Computed values

crystal  symmetry  functional  remark  E_form [eV per atom]  measured
tetragonal Mo2N  -  optB88-vdW  -  -0.39  formation enthalpy = -81.89 kJ/mol (powder, 298 K, combustion calorimetry)
cubic ZrTe3O8  Ia-3  revPBE+D3  -  -1.57  -
BaPd(IO3)4  P1  HSE06  -  -0.64  -
Fe2P-type Pt2Ge  P-62m  rVV10  -  -0.28  -
A15 V3Si  -  MS2  -  -0.43  formation enthalpy = -36 kcal/mol, or -0.39 eV/atom (298 K)
SeCl4  C2/c  PBE  it relaxed far from the starting structure  -0.40  formation enthalpy = -188.7 kJ/mol, or -0.39115 eV/atom (298 K)
zinc-blende CuCl  F-43m  r2SCAN+D4  -  -0.56  formation enthalpy = -134.7 kJ/mol, or -0.698 eV/atom (zincblende, 298 K)
Fe2P-type Pd2Si  -  MACE-MPA-0 (a learned potential that was trained on PBE), at its own relaxed structure and not DFT's  -  -0.69  formation enthalpy = -240 kJ/mol (298 K)